Q: What does r2SCAN give for Sr2Mg7 (R-3m, No. 166)?
A: The Fermi-level DOS projected onto Sr 4d orbitals (per eV per Sr atom) is 1.02.

Q: What does HSE06 give for K3PuP2S8 (P21/c, No. 14)?
A: The calculated bandgap is 2.79 eV.

Task: estimate the r2SCAN result for Eu2PdH4 (Pnma, No. 62).
Answer: average volume per atom 13.6 Å³/atom
In experiments on it, the volume is 13.93 Å³/atom (diffraction).

Task: estimate the r2SCAN result for Tb4CoCd (F-43m, No. 216).
Answer: R(450 nm) 61 %, R(550 nm) 56 %, R(633 nm) 52 % and R(650 nm) 53 %

Q: What does r2SCAN give for Ca2Pt4InGa3 (P-4m2)?
A: The Fermi-level DOS projected onto Ca 3d orbitals (per eV per Ca atom) is 0.38, the Fermi-level DOS projected onto Pt 5d orbitals (per eV per Pt atom) is 0.24, the Fermi-level DOS projected onto In 5s orbitals (per eV per In atom) is 0.062, the Fermi-level DOS projected onto In 5p orbitals (per eV per In atom) is 0.52, the Fermi-level DOS projected onto Ga 4s orbitals (per eV per Ga atom) is 0.064 and the Fermi-level DOS projected onto Ga 4p orbitals (per eV per Ga atom) is 0.46.

Task: estimate the r2SCAN+rVV10 result for Cs2BeGeSe4 (Fddd, No. 70).
Answer: E above hull 7 meV/atom, E_coh 3.57 eV per atom and theoretical density 4.31 g/cm^3

Task: estimate the r2SCAN result for Hf4GaP (I422, No. 97).
Answer: shortest Ga–P bond length 2.61 Å and shortest Hf–Ga bond length 2.79 Å

Q: What does r2SCAN give for Li4ScPu3Se8 (R-3m, No. 166)?
A: The average Bader volume per Li atom is 4.2 Å³, the average Bader volume per Sc atom is 11.2 Å³, the average Bader volume per Pu atom is 21.0 Å³ and the average Bader volume per Se atom is 35.6 Å³.

Task: estimate the r2SCAN result for Ba2InGe2 (C2/m, No. 12).
Answer: Im ε_inter at ħω = 3 eV 14 and Im ε_inter at ħω = 5 eV 6.2

Q: What does r2SCAN+U give for MgNi2O3(O2) (Cmcm)?
A: The shear modulus of elasticity is 31.4 GPa, the Young's modulus (Y) is 82.6 GPa, the Poisson's ratio σ is 0.31, the theoretical density is 3.49 g/cm^3, the K is 69.1 GPa and the AU is 3.9.

Q: What does r2SCAN+rVV10 give for In4GaBi3 (C2/m, No. 12)?
A: The L* is 93, the CIELAB a* (+ red, − green) is 0.00, the CIELAB yellow-blue coordinate b* is 0.00 and the chroma C* is 0.00.

Q: What does r2SCAN + spin-orbit coupling give for Ba2CdBr6 (P21/c, No. 14)?
A: The VB spin splitting is 0.00 meV, the valence-band spin-splitting strength αv is 0.00 eV Å, the CB spin splitting is 0.00 meV and the SOC-induced spin-splitting parameter α (conduction band) is 0.00 eV Å.

Q: What does r2SCAN shifted to the HSE06 gap give for Na2MgGeCl6 (R3)?
A: The direct-transition absorption onset at α = 1 × 10⁴ cm⁻¹ is 4.84 eV, the calculated onset energy in excess of the band gap Eg is 0.15 eV, the direct-transition absorption onset at α = 10 × 10⁴ cm⁻¹ is 4.88 eV, the linear absorption coefficient (direct transitions, 589 nm) is 0.00 per μm and the ideal solar cell efficiency η (thickness L = 0.5 μm, direct absorption) is 0.0 %.

Task: estimate the r2SCAN result for Ce2EuSi2S8 (Cc, No. 9).
Answer: shortest Si–S bond length 2.10 Å, shortest Ce–S bond length 2.83 Å and shortest Eu–S bond length 2.90 Å

Task: estimate the r2SCAN result for Ca2PdGe2 (C2/m, No. 12).
Answer: elastic constant C11 108 GPa, elastic constant C12 44.2 GPa, elastic constant C13 46.1 GPa, elastic constant C22 132 GPa, elastic constant C23 40.7 GPa and elastic constant C33 115 GPa

Task: estimate the r2SCAN result for MnS2 (Fd-3m).
Answer: R(450 nm) 39 %, R(550 nm) 43 %, R(633 nm) 48 % and R(650 nm) 49 %

Q: What does HSE06 give for Rb2CoNp3O12 (R-3m, No. 166)?
A: The calculated bandgap is 2.74 eV.

Task: estimate the r2SCAN result for Mn4CoRu3 (P4/mmm, No. 123).
Answer: μ_Co 1.49 μB

Task: estimate the r2SCAN result for Zr6CuSe2 (P-62m, No. 189).
Answer: L* 79, CIELAB a* (+ red, − green) -1, CIELAB yellow-blue coordinate b* 3 and chroma C* 3

Task: estimate the r2SCAN result for Fe3AlC (R-3m, No. 166).
Answer: ωp 1.90 eV, rms electron group velocity at EF 1.52 ×10⁵ m/s, product of electrical resistivity ρ and carrier mean free path λ 23.9 ×10⁻¹⁶ Ω m², smallest intraband plasma frequency 1.54 eV, maximum plasma energy ħω_p 2.05 eV and product of bulk resistivity and mean free path (ρ0λ) along the optimal axis 21.0 ×10⁻¹⁶ Ω m²

Q: What does r2SCAN give for Au2ZnBi (P21/m)?
A: The Im ε_inter at ħω = 3 eV is 14 and the Im ε_inter at ħω = 5 eV is 4.8.

Q: What does r2SCAN give for MgGaSb (Pnma, No. 62)?
A: The electronic DOS at the Fermi energy is 0.073 per eV per atom.

Q: What does r2SCAN give for HfAuIn2 (P4/mmm)?
A: The average interband ε₂ between 800 and 2500 nm is 22.

Q: What does r2SCAN give for the 237Np Mössbauer spectrum of Ac2NiNpO8 (P-1)?
A: The δ(Np) relative to NpAl2 is -75 mm/s.